* SnGe3SeS2Te (Pm): HSE06 calculated energy band gap 0.85 eV
* LaYV2O8 (I-4), -3% biaxial strain in the (100) plane, other dimensions held: HISS calculated smallest direct gap 5.236 eV
* Hf2Mn3Ga (R-3m), +0.5% biaxial strain in the (0001) plane: PBEsol D(E) averaged from about 0.2 eV below to about 0.2 eV above E_F 0.990 states/eV per atom, energy relative to the unstrained structure 0.865 meV per atom, mean biaxial stress (tension positive) 1.871 GPa
* NiPtF6 (R-3): r²SCAN volume per atom 11.9 A^3/atom; vs experimental value: volume 12.00 Å³/atom (diffraction)
* In2Ga3As5 (I-4m2): r2SCAN+SOC (remark: doubtful: it includes the strain energy of another functional's geometry) formation energy per atom -0.41 eV atom⁻¹
* LiSO3F (C2/m), +0.75% biaxial strain in the (001) plane: DD-RSH-CAM calculated energy band gap 12.05 eV
* rock salt ScSe (Fm-3m), biaxially strained by +1% in the (001) plane: MS1 volume per atom 21.0 A^3/atom; vs experimental value: unstrained ScSe (Fm-3m): volume 20.09 Å³/atom (diffraction)
* CaMnS2O8 (C2/m): MACE-MPA-0 (machine-learned potential) (remark: without LO-TO splitting) maximum zone-center phonon frequency (no LO-TO splitting) 1163 cm^-1
* TiPt4Al3 (P4/mmm): PBEsol (remark: without LO-TO splitting) maximum zone-center phonon frequency (no LO-TO splitting) 382 cm^-1
* In2Ga2PSb3 (Cm): B1WC calculated energy band gap 0.57 eV
* NiY2SiO6 (R-3): PBEsol+U magnetic moment per atom 0.20 μ_B/atom
* CdHg3Se3Te (Cm): PBEsol bulk modulus 47 GPa